When V4Fe3Ir4Be5 (P-43m, cubic) is calculated with r²SCAN, the volume is 11.4 Å³ per atom.
Experimentally, MnO2 (P42/mnm) has a volume of 9.21 Å³/atom (diffraction). We ran r²SCANh on MnO2 (I4_1/amd, tetragonal) and found that its volume is 10.0 Å³ per atom.
When CaFe2AsP (P4/mmm, tetragonal) is calculated with r²SCAN, the volume is 17.4 Å³ per atom.
We ran r²SCAN on Li3Ni3Ge2 (P-4m2) and found that its volume is 11.5 Å³ per atom.
When FeTiTaO6 (P-42_1m, tetragonal) is calculated with PBE, the volume is 11.1 Å³ per atom.
When BaSrSbI (R3m) is calculated with r²SCAN, the volume is 43.3 Å³ per atom.
When Ni8P (I4/mmm, tetragonal) is calculated with PBE, the volume is 10.8 Å³ per atom.
We ran r²SCAN on Co5Ni4Be11 (P4/mmm, tetragonal) and found that its volume is 8.5 Å³ per atom.